Simulation summary

half-Heusler ZrNiSn [F-43m, cubic]; HSE06+D3; calculated direct band gap 1.21 eV [experimental value: smallest direct gap 1.0 eV (half-Heusler, single crystal, optical reflectivity with Kramers-Kronig analysis)]
Li2ZnGe [F-43m, cubic]; B3LYP; formation enthalpy -0.38 eV per atom
zinc-blende BP; r²SCAN0; maximum phonon frequency at Γ with the non-analytical term correction 857 1/cm; zone-center LO phonon frequency 857 1/cm [experimental value: zone-centre LO phonon 25 THz, or 834 cm⁻¹]
Na7Co2O6 [C2/c, monoclinic]; HSE06 hybrid DFT; net spin moment 0.07 Bohr magnetons per atom
cubic BaF2 [Fm-3m]; SCAN; transverse optical phonon frequency at the Γ point 189 1/cm [experimental value: zone-centre TO phonon 184 cm⁻¹ (fluorite, F1u mode, infrared)]
KSb [P21/c, monoclinic]; r²SCAN+D3; average volume per atom 37.3 Å³/atom [experimental value: volume 37.95 Å³/atom (diffraction)]
tetragonal spinel LiZnNbO4 [P4322]; r2SCAN meta-GGA; optical dielectric constant 4.19
cubic PrH2; MACE-MPA-0 (a learned potential that was trained on PBE), at its own relaxed structure and not DFT's; formation enthalpy -0.61 eV per atom [experimental value: formation enthalpy -49.7 kcal/mol (dissociation pressure)]